DFT results

Crystal & Space group & Method & Volume [Å³ per atom] & measured \\
\hline
cubic SrHg & Pm-3m & DFT (LDA) & 29 & volume = 30.93 Å³/atom (diffraction) \\
half-Heusler LiZnAs & F-43m & DFT-PBEsol & 17 & - \\
anatase-type ZrO2 & I41/amd & DFT-PBEsol & 14 & ZrO2 (P21/c): volume = 11.73 Å³/atom (298 K, diffraction) \\
α-Sn & Fd-3m & GFN1-xTB (tight binding) & 34 & volume = 34.19 Å³/atom (diffraction) \\